As measured, C6H4ClN3 (P-1) at ambient pressure has a volume of 10.63 Å³/atom (100 K, diffraction).
Q: What does PET-OMAD-S+D3(BJ) (machine-learned potential) give for C6H4ClN3 in #2 (at 0.5 GPa)?
A: The volume per atom is 9.8 Å^3/atom.

Q: What does HSE give for W2CoCuAl4 in R-3m?
A: The DOS within ~0.2 eV of E_F is 0.390 states/eV per atom.

Q: What does rVV10 give for C4H5N3O2 in #1 (under uniaxial strain of +2% in the [010] direction) (remark: doubtful)?
A: The effective mass of electrons is 3.16 m_e.

Task: estimate the r²SCAN result for MnHfF6 in #148 (remark: doubtful).
Answer: harmonic mean of the directional hole effective masses 1.871 m_e

Q: What does PET-MAD-S 1.6 (machine-learned potential) give for RbTlAg2Te2 in #164?
A: The elastic constant C44 is 13.43 GPa, the Poisson's ratio (Voigt–Reuss–Hill average) is 0.284, the polycrystalline P-wave velocity is 2.640 km/s, the S-wave velocity of the polycrystalline material is 1.449 km/s and the θ_D from the mean sound velocity is 151.0 K.

Q: What does DSH give for C8H6N2S6 in #14 (at 0.5 GPa)?
A: The theoretical minimum vertical band gap is 1.802 eV.

Task: estimate the MACE-MPA-0 (machine-learned potential) result for KLa2NbO6 in #146.
Answer: Voigt–Reuss–Hill shear modulus 33.79 GPa, Hill Young's modulus E_H 88.06 GPa, elastic constant C11 158.3 GPa, elastic constant C12 84.50 GPa, elastic constant C13 36.15 GPa and elastic constant C33 89.90 GPa

Task: estimate the HSE result for Ta3NbO10 in #8 ((001) in-plane biaxial strain of +1.6%, no out-of-plane cell relaxation).
Answer: average nearest-neighbor distance 1.944 Å, minimum first-shell distance around O 1.870 Å and longest O bond length in the first coordination shell 2.194 Å